Compound, Space group, System, Method, Remark, Result, measured
Au8SF6, R-3, -, DFT (r2SCAN), -, lowest optical phonon at the zone centre (negative if imaginary) 15.41 cm⁻¹, -
ScGaAl2N4, Cmmm, -0.75% uniaxial strain along [100], PET-OMAD-S (machine-learned potential), without LO-TO splitting, top optical phonon 742 cm⁻¹, -
Li2O, Fm-3m, +2.25% shear strain between [001] and [110], r²SCAN+D3(BJ), without LO-TO splitting, top optical phonon 568 cm⁻¹, "unstrained Li2O (antifluorite, Fm-3m): highest zone-centre phonon = 520 cm⁻¹ (powder, Raman spectroscopy)"
AgInSnO4, I-4, -, SevenNet-0 (machine-learned potential), -, elastic constant C44 15.30 GPa; Poisson's ratio (Hill average) 0.406, -
Ge2C3, R3m, -, DFT (r2SCAN), without LO-TO splitting, top optical phonon 1003 cm⁻¹, -
Cu3CrTe3Se, R3m, -, MACE-MPA-0 (machine-learned potential), -, volume 25.9 Å³ per atom, -
NbMoN, P31m, -, r²SCAN+rVV10, -, energy of formation -0.76 eV per atom, -
HfRb2Br4I2, C2/m, uniaxial [010] strain of +2.4%, PET-OMat-S (machine-learned potential), -, "energy relative to the unstrained cell 0.723 meV/atom; uniaxial stress, positive in tension 0.220 GPa", -
Hf2LaNaO6, R3, -, DFT (r2SCAN), -, volume 13.3 Å³ per atom, -
Ta3MoW4, Cmmm, -, hybrid DFT (HSE06), -, calculated band gap 0.00 eV, -
Nb4Mo3Ir, Pmmm, -, WC, -, density of states within about 0.2 eV of the Fermi level 0.611 states/eV per atom, -
V, Im-3m, -0.75% uniaxial strain along [111], DFT (LDA), "doubtful: the average over energy may be far from the value at the Fermi level itself, and can even change the other way", density of states within about 0.2 eV of the Fermi level 1.797 states/eV per atom, -